MnInNO (Pmc21) was studied in r²SCAN+rVV10 (remark: not the ground state), where its net moment equals 1.2 μB per atom.

TlBa₂AgI₆ (R3) was studied in PBEsol, where its volume equals 44 Å³ per atom.

Within HSE12s, TiNb2Ni3 (P4/mmm) (remark: doubtful: it relaxed to a cell whose proportions differ from the given one's by over 8%) is found to have a density of states within about 0.4 eV of the Fermi level of 0.661 states/eV per atom.

Within MS-B86bl, B2 PdCu (Pm-3m) (at 12 GPa) is found to have a density of states within about 0.2 eV of the Fermi level of 0.969 states/eV per atom and a mean Fermi velocity of 3.263 10⁵ m/s.

NiSr₂O₃ (Immm) was studied in PET-OMat-S (machine-learned potential), where its lowest optical phonon at the zone centre (negative if imaginary) equals 114.3 cm⁻¹.

Within WC, Ga₂IrRu (Fm3̄m) (remark: doubtful) is found to have a mean Fermi velocity of 7.076 10⁵ m/s.

Within HSEsol, Al₃GaN₄ (P3m1) (10 GPa) is found to have a calculated band gap of 5.0 eV. Experiment gives Al0.75Ga0.25N (alloy, wurtzite, P63mc) a band gap of 5.25 eV (film, 300 K, deep-UV photoluminescence).

AlAg₂BSe₄ (I4̄) was studied in HSE06, where its calculated band gap equals 2.4 eV.

Within PBEsol, AlIn3Sn2S2 (C2) is found to have a density of states within about 0.2 eV of the Fermi level of 0.060 states/eV per atom.

Al₆Cu₂PtRu₃ (I4mm) was studied in LAK (remark: doubtful: it includes the strain energy of another functional's geometry), where its energy of formation equals -0.7 eV per atom.

Within r²SCAN+SOC, A15 V3Ir (Pm-3n) (+3% uniaxial strain along [001]) is found to have a density of states within about 0.2 eV of the Fermi level of 0.551 states/eV per atom, an energy relative to the unstrained cell of 15.05 meV/atom and a uniaxial stress, positive in tension of 11.68 GPa.

SrRuO3 (I4/mcm) (+1% biaxial strain in the (110) plane) was studied in PET-OMat-S (machine-learned potential), where its volume equals 13 Å³ per atom. When unstrained SrRuO3 (Pnma) is measured, the volume is 12.08 Å³/atom (diffraction).

Hf₃Zr₃Ge₂Si (P6̄2m) was studied in HSE06, where its volume equals 20 Å³ per atom.

PdSeO3 (P21/m) (-1.6% biaxial strain in the (001) plane) was studied in r²SCAN+rVV10, where its lattice constant a equals 3.811 Å, its lattice constant b equals 6.264 Å, its lattice constant c equals 6.281 Å, its density equals 5.223 g/cm³, its mean distance to the nearest neighbour equals 1.781 Å and its shortest distance from Pd to its first shell of neighbours equals 2.009 Å. In experiments on PdSeO3 (P21/m), a = 3.888, b = 6.417, c = 6.105 Å (single crystal, 193 K, single-crystal X-ray diffraction, on the paper's own axes).

Within HSE06, NiCoTaHf (Amm2) is found to have a bulk modulus of 202 GPa.

Ga₂NbTa₂ (P4/mbm) was studied in HSE06, where its volume equals 17 Å³ per atom.

Within r2SCAN, Sn₂TiZr₅ (I4/mmm) (remark: without LO-TO splitting) is found to have a top optical phonon of 206 cm⁻¹.

Within PBEsol, CdBe₃SeTe₃ (R3m) is found to have a hole mass (harmonic mean over directions) of 0.343 m_e, a shear modulus (Hill average) of 29.83 GPa, a Young's modulus (Hill average) of 75.89 GPa, an elastic constant C11 of 93.64 GPa and an elastic constant C12 of 31.63 GPa.

Sc6Cr2InS3 (C2/m) was studied in HSE06 (remark: not the ground state), where its calculated band gap equals 0.0 eV.

Rh₃CaSiGe (P6̄m2) was studied in r²SCAN+D3(BJ)-ATM+SOC, where its volume equals 16 Å³ per atom.

Within PBEsol, In3GaSb4 (Pmm2) is found to have a shear modulus (Hill average) of 21.67 GPa, a Young's modulus (Hill average) of 55.92 GPa, a Poisson's ratio (Hill average) of 0.290, a Vickers hardness (empirical estimate) of 3.272 GPa, a longitudinal speed of sound in a polycrystal of 3.601 km/s and a transverse speed of sound in a polycrystal of 1.957 km/s.

CdHg5Te6 (P3m1) (+1.6% uniaxial strain along [0001]) was studied in BEEF-vdW, where its volume equals 38 Å³ per atom.

In3AlP2As2 (Pmm2) was studied in PBEsol, where its lowest optical phonon at the zone centre (negative if imaginary) equals 46.63 cm⁻¹, its mean lattice thermal conductivity at 300 K equals 16.84 W/(m K) and its mean lattice thermal conductivity at 300 K with a single isotope of each element equals 16.87 W/(m K).

Within r2SCAN, WGe5C6 (C222) (at 6 GPa) is found to have a lattice constant a of 4.555 Å, a lattice constant b of 13.84 Å, a lattice constant c of 4.568 Å, a density of 7.140 g/cm³, a mean distance to the nearest neighbour of 1.978 Å and a shortest distance from Ge to its first shell of neighbours of 1.969 Å.

Within PBEsol, Sn₂Ge₄Si₃C₃ (P1) (remark: doubtful: it relaxed to a cell whose proportions differ from the given one's by over 8%) is found to have a volume of 18 Å³ per atom.

V2PtS4Se2 (P3m1) was studied in PBEsol+DMFT, where its largest lasting moment of a d shell in the paramagnet equals 0.877 μB, its largest instantaneous moment of a d shell equals 1.948 μB and its mass enhancement of the quasiparticles equals 1.720.

Cu₂IrFe (P4mm) was studied in TM (remark: not the ground state), where its net moment equals 0.7 μB per atom.

Within PBEsol, Sc₄Te₇Se (Cm) is found to have a density of states within about 0.4 eV of the Fermi level of 0.359 states/eV per atom, a shear modulus (Hill average) of 34.34 GPa, a Young's modulus (Hill average) of 86.48 GPa, a highest zone-centre vibration of the computed cell of 246.3 cm⁻¹, an energy of mixing from ScTe2 and ScSe2 in the Immm structure of 7.431 meV/atom and a Poisson's ratio (Hill average) of 0.259.

Within HSE06+BSE, MgC₂ (P4₂/mnm) (biaxially strained by +1% in the (001) plane) is found to have a refractive index at 589 nm with excitons of 2.098.

Within r2SCAN, CuNiRuTa (Pmmm) (biaxially strained by -1.6% in the (001) plane) is found to have a lattice constant a of 3.445 Å, a lattice constant b of 3.728 Å, a lattice constant c of 4.035 Å, a density of 12.95 g/cm³, a mean distance to the nearest neighbour of 2.538 Å and a shortest distance from Cu to its first shell of neighbours of 2.538 Å.

YCO₃F (P6̄2m) was studied in r2SCAN, where its mean electronic relative permittivity equals 3.069, its long-wavelength refractive index (mean over directions) equals 1.752 and its birefringence (extraordinary less ordinary index) equals 0.111.

Within PBEsol, Zn₅Mg₂STe₆ (R3m) is found to have a hole mass (harmonic mean over directions) of 0.240 m_e, a shear modulus (Hill average) of 18.11 GPa, a Young's modulus (Hill average) of 48.15 GPa, an elastic constant C11 of 75.33 GPa and an elastic constant C12 of 33.22 GPa.